Computed values

formula	space group	method	V/N [Å³/atom]	lab value
Fe2As	P4/nmm	BEEF-vdW	13.7	volume = 13.10 Å³/atom (diffraction)
YNiAl	P-62m	RPBE	18.8	-
LiCu3TiS4	P-43m	MS2	18.0	-
marcasite FeTe2	-	LAK	27.8	volume = 21.44 Å³/atom (diffraction)